DFT results

orthorhombic GeSe3Sn3Te (space group Immm)
functional: PET-OMAD-S (machine-learned potential)
remark: doubtful: the cells may differ in a second way, such as a distortion that only some of them made, so their differences needn't come from the stated change
energy difference ΔE with respect to the Amm2 ordered configuration: 0.418 meV atom⁻¹

hexagonal AuBaSn (space group P6_3/mmc)
functional: HSE06
remark: doubtful: it includes the strain energy of another functional's geometry
relative energy vs. the P-6m2 polymorph: 27.79 meV atom⁻¹

B2 InRh, (001) biaxial strain, ε = -1.5%
functional: PET-OMAD-S (machine-learned potential)
volume: 16 Å3/atom
lab value: unstrained InRh (Pm-3m): volume = 16.32 Å³/atom (diffraction)

HgTe (space group F-43m), -2% biaxial strain in the (110) plane
functional: LDA
theoretical band gap: 0.0 eV
lab value: unstrained HgTe (F-43m): band gap = 0 eV (a semimetal, at an unstated temperature)

triclinic C10H14N4NiO10 (space group P-1)
functional: HSEsol
net magnetic moment μ: 0.1 μB/atom

orthorhombic Cd2HgTe4Zn (space group Pmm2)
functional: r²SCAN
ρ_calc: 6.202 g cm⁻³
mean NN distance: 2.747 Å
a-axis length: 4.549 Å
b lattice parameter: 9.112 Å
cell length c: 6.467 Å
mean distance between the zinc site and the 4 closest atoms: 2.675 Å

orthorhombic AlAsHf3 (space group Cmcm)
functional: PBEsol
K_0: 117 GPa

hexagonal Al4C4LiNa3 (space group P-6m2)
functional: SCAN+rVV10
volume: 15 Å3/atom

monoclinic AgAu3Ge (space group C2/c)
functional: HSE06
formation enthalpy: 0.0 eV per atom

tetragonal As4BGaIn2 (space group I-42m)
functional: PBEsol
stiffness matrix element C44: 48.98 GPa
ν (Hill average): 0.271
theoretical Vickers hardness (H_v, empirical model): 5.779 GPa
polycrystalline longitudinal sound velocity: 4.655 km s⁻¹
speed of sound (shear waves, polycrystal): 2.609 km s⁻¹
Debye characteristic temperature from elastic data: 306.2 K

rhombohedral AgF6Ru (space group R-3), uniaxially strained by -1.2% along [0001]
functional: PBEsol0
net magnetic moment μ: 0.4 μB/atom

orthorhombic Mo6NbTa5 (space group Immm), (100) biaxial strain, ε = -4.5%
functional: r²SCAN
volume: 16 Å3/atom

tetragonal AgCu6Pt (space group P4/mmm)
functional: LDA
remark: doubtful: it includes the strain energy of another functional's geometry
formation enthalpy: 0.0 eV per atom

orthorhombic NbNi3 (space group Pmmn), uniaxially strained by -2% along [100]
functional: r2SCAN+rVV10
density of states within about 0.2 eV of the Fermi energy: 0.611 states/eV per atom
total energy per atom referenced to zero strain: 4.732 meV atom⁻¹
σ_uniaxial (tensile > 0): -6.315 GPa

rhombohedral Ag4Ni3Rh (space group R3m)
functional: r²SCAN
remark: doubtful
volume: 14 Å3/atom

V4TiC5 (space group R-3m)
functional: PBEsol
formation enthalpy: -0.6 eV per atom

cubic CoIr (space group Pm-3m), same cell size and shape as IrAl
functional: r²SCAN
stiffness matrix element C12: 204.1 GPa
stiffness matrix element C44: 159.3 GPa
maximum spin magnetic moment on a single atom: 2.325 μB
ν (Hill average): 0.323
polycrystalline longitudinal sound velocity: 4.782 km s⁻¹
speed of sound (shear waves, polycrystal): 2.447 km s⁻¹

trigonal As2MnO6 (space group P-31m), same cell size and shape as MnSb2O6
functional: HSE06
net magnetic moment μ: 0.6 μB/atom

orthorhombic O3SnSr (space group Imma)
functional: LMBJ
remark: doubtful
hole effective mass (harmonic mean over directions): 1.911 mₑ

tetragonal Al4Co3Pt (space group P4/mmm), ε = +1.5% along [110], all other strain components zero
functional: PBEsol
reflectance (589 nm): 47.57 %
n(589 nm): 2.622
extinction coefficient k at 589 nm: 2.624
n(193 nm): 2.069
extinction coefficient k at 193 nm: 2.370

trigonal Pt2Se3Te3Ti (space group P31m)
functional: PBEsol+DMFT
highest long-lived on-site d-electron moment in the paramagnetic (PM) phase: 0.000 μB
largest unscreened (instantaneous) d-shell local moment: 1.497 μB

monoclinic Co4NiSi4V3 (space group Pm)
functional: r²SCAN
remark: doubtful
volume: 12 Å3/atom

tetragonal Al5HfNi2 (space group I4/mmm), (001) biaxial strain, ε = -1.5%
functional: HSE06
theoretical band gap: 0.0 eV

triclinic Ag2GeS2Se2Sr (space group P1), (010) biaxial strain, ε = -3%
functional: r²SCAN
volume: 24 Å3/atom